{"compound": "HfZr2TiSe8 (hafnium zirconium titanium selenide)", "space_group": "P2/m", "system": "two-dimensional crystal, thickness of 2 layers", "method": "LDA", "ionization potential (IP) [eV]": 5.76}
{"compound": "rutile VO2(001)", "space_group": "P42/mnm", "system": "4.3 Å slab", "method": "r2SCAN", "ionization potential (IP) [eV]": 5.35}
{"compound": "Cr2Si2TeS5", "system": "two-dimensional crystal", "method": "WC", "remark": "not the ground state; doubtful", "ionization potential (IP) [eV]": 5.49}
{"compound": "α-V2O5(010)", "system": "17.5 Å slab", "method": "HSE06", "ionization potential (IP) [eV]": 7.62}
{"compound": "SnSiGe2", "space_group": "P63mc", "system": "(10-10) surface, 10.7 Å film, hydrogen-capped", "method": "PBE", "ionization potential (IP) [eV]": 4.38}
{"compound": "ordered MoSe1.5S0.5", "system": "two-dimensional crystal", "method": "HSE06", "remark": "doubtful", "ionization potential (IP) [eV]": 5.69}
{"compound": "rock-salt YN", "space_group": "Fm-3m", "system": "(110) surface, 10.3 Å film", "method": "HSE06", "ionization potential (IP) [eV]": 3.43}
{"compound": "HInO2(100)", "space_group": "Pmn21", "system": "9.9 Å slab", "method": "PBEsol+D3(BJ)", "ionization potential (IP) [eV]": 6.55}
{"compound": "ScTaO4 (scandium tantalum oxide)", "space_group": "P-1", "system": "(010) face, 5.1 Å slab", "method": "PBEsol", "ionization potential (IP) [eV]": 3.90}
{"compound": "alpha-Ga2O3(10-11)", "system": "6.2 Å slab", "method": "PBEsol", "ionization potential (IP) [eV]": 7.89}
{"compound": "NaSnN (sodium tin nitride)", "space_group": "P63mc", "system": "(11-20) face, 5.0 Å slab", "method": "LDA", "ionization potential (IP) [eV]": 3.88}
{"compound": "ordered Ga0.5Al0.5N(11-20)", "space_group": "P3m1", "system": "7.9 Å slab", "method": "HSE06@PBE", "ionization potential (IP) [eV]": 6.56}
{"compound": "ordered Hf0.5Zr0.5S2", "space_group": "C2/m", "system": "two-dimensional crystal, thickness of 2 layers", "method": "r2SCAN+D3(BJ)", "ionization potential (IP) [eV]": 6.72}
{"compound": "ordered Hf0.5Zr0.5O2(010)", "space_group": "P21/m", "system": "7.1 Å slab", "method": "HSE06", "ionization potential (IP) [eV]": 6.86}
{"compound": "cubic GeTe", "space_group": "Fm-3m", "system": "(100) surface, 6.0 Å film", "method": "PBEsol", "ionization potential (IP) [eV]": 4.06}
{"compound": "K3P", "space_group": "P63/mmc", "system": "(0001) surface, 15.2 Å film", "method": "HSE06@PBE", "ionization potential (IP) [eV]": 2.55}
{"compound": "rock-salt PbTe(110)", "space_group": "Fm-3m", "system": "4.6 Å slab", "method": "PBEsol", "ionization potential (IP) [eV]": 4.69, "observed": "PbTe (Fm-3m): ionisation energy 4.9 eV (photoemission threshold)"}
{"compound": "InVC2 (indium vanadium carbide)", "space_group": "R3m", "system": "(11-20) face, 6.8 Å slab", "method": "revPBE", "ionization potential (IP) [eV]": 3.86}
{"compound": "fluorite CdF2(111)", "system": "12.7 Å slab", "method": "PBE", "ionization potential (IP) [eV]": 8.27, "observed": "CdF2 (Fm-3m): ionisation energy 11.7 eV (photoemission threshold, UPS)"}
{"compound": "Si(110)", "space_group": "Ia-3", "system": "H-capped slab of thickness 7.0 Å", "method": "WC", "ionization potential (IP) [eV]": 4.68}
{"compound": "Bi2Te2Se", "space_group": "R-3m", "system": "two-dimensional crystal, thickness of 3 layers", "method": "PBE0@PBE", "ionization potential (IP) [eV]": 5.38}
{"compound": "Hg3SeTe2(11-20)", "space_group": "P3m1", "system": "9.1 Å slab", "method": "HSE06", "ionization potential (IP) [eV]": 5.45}
{"compound": "Ba3GaN3", "system": "(0001) film, about 8 Å thick (on the ordered crystal's own axes), with Sc for the outermost Ga", "method": "r2SCAN", "ionization potential (IP) [eV]": 2.41}
{"compound": "Mg2CaCl6 (magnesium calcium chloride)", "space_group": "C2/m", "system": "two-dimensional crystal, 1-layer", "method": "optB88-vdW", "ionization potential (IP) [eV]": 8.42}
{"compound": "orthorhombic perovskite SrHfO3(100)", "space_group": "Pnma", "system": "11.5 Å slab", "method": "PBEsol", "ionization potential (IP) [eV]": 5.87}
{"compound": "BaSrBiCl", "space_group": "P4/mmm", "system": "(110) surface, 13.2 Å film", "method": "HSE06", "ionization potential (IP) [eV]": 3.58}
{"compound": "zinc-blende InP(110)", "system": "8.4 Å slab", "method": "r2SCAN", "ionization potential (IP) [eV]": 5.46, "observed": "ionisation energy 5.85 eV ((110) face, photoemission)"}
{"compound": "α-Al2O3(0001)", "space_group": "R-3c", "system": "4.3 Å slab", "method": "LDA", "ionization potential (IP) [eV]": 5.98}
{"compound": "tetragonal scheelite BiVO4(001)", "system": "11.6 Å slab", "method": "PBE+U", "ionization potential (IP) [eV]": 7.05}
{"compound": "GaAl2P3 (gallium aluminum phosphide)", "space_group": "P3m1", "system": "(11-20) face, 3.9 Å slab", "method": "HSE06@PBE", "ionization potential (IP) [eV]": 6.36}
{"compound": "CuGaS2 (copper gallium sulfide)", "space_group": "Pmn21", "system": "(100) face, 3.8 Å slab", "method": "PW91", "ionization potential (IP) [eV]": 5.29}
{"compound": "Sn3SSeTe(11-20)", "space_group": "P3m1", "system": "4.2 Å slab", "method": "HSE06", "ionization potential (IP) [eV]": 5.09}